First-principles data

## TlAgSe2 (P-31m)
rev-vdW-DF2 results
formation energy: 0.11 eV/atom

## GdMnO3 (Pnma)
vdW-DF3-opt2 results
formation energy: -2.83 eV/atom

## TbB2 (P6/mmm)
MS2 results
formation energy: -0.56 eV/atom

## orthorhombic PtSi (Pnma)
LAK results
formation energy: -0.58 eV/atom
measured: formation enthalpy = -0.62 eV/atom (298.15 K)

## tetragonal V5Si3
PET-OMATPES (a learned potential that was trained on r2SCAN), at its own relaxed structure and not DFT's results
formation energy: -0.62 eV/atom
measured: formation enthalpy = -395 kJ/mol, or -0.512 eV/atom

## cubic BSb
r2SCAN+rVV10 results
formation energy: 0.30 eV/atom

## LaAu (Pnma, #62)
BEEF-vdW, with its ensemble's spread results
formation energy: -0.81 eV/atom

## CdCl2-type NiI2
MS2 results
formation energy: -0.31 eV/atom
measured: formation enthalpy = -22.4 kcal/mol, or -0.324 eV/atom (298 K)

## fluorite CeO2
r2SCAN+D4 results
formation energy: -3.77 eV/atom
measured: formation enthalpy = -1090 kJ/mol (cubic)

## B20 RuGe
vdW-DF3-opt2 results
formation energy: -0.24 eV/atom

## β-SeCl4
SCAN results
formation energy: -0.49 eV/atom
measured: formation enthalpy = -189 kJ/mol (298 K)

## LiGaS2 (Pna21)
r2SCAN+D4 results
formation energy: -1.20 eV/atom

## BaSn2S5 (Pccn)
optB88-vdW results
formation energy: -0.95 eV/atom

## Tl3VS4 (I-43m)
revPBE results
formation energy: -0.62 eV/atom

## TlBiS2 (R-3m, #166)
vdW-DF2 results
formation energy: -0.53 eV/atom

## EuCd2P2 (P-3m1, #164)
AM05 results
formation energy: -0.63 eV/atom